aluminum nitride (F-43m) / PBE+D3(BJ) / volume 10.4 A^3/atom; vs lab value: AlN (P63mc): volume = 10.43 Å³/atom (diffraction)
GeSi2O6 (C222) / CHGNet 0.3.0 (machine-learned potential) / volume 14.9 A^3/atom
BaAl2HfO6 (P4/mmm) / revPBE / volume 11.0 A^3/atom
Sc2Y2AlN5 (R3m), at 10 GPa / DFT-PBEsol / volume 11.3 A^3/atom
Pb2SnTiO6 (Pmm2) / DFT-PBE / volume 14.9 A^3/atom
Ga2Al2BP5 (R3m), -4.5% axial strain in the [11-20] direction / PET-OMat-S+D3(BJ) (machine-learned potential) / volume 18.0 A^3/atom
ordered Al0.5Ga0.5As0.5P0.5 (Pmm2), (010) in-plane biaxial strain of -2.4% / DFT-r2SCAN / volume 20.8 A^3/atom
ordered Ga0.2Al0.8P (R3m), (0001) in-plane biaxial strain of +1% / DFT-PBEsol / volume 20.7 A^3/atom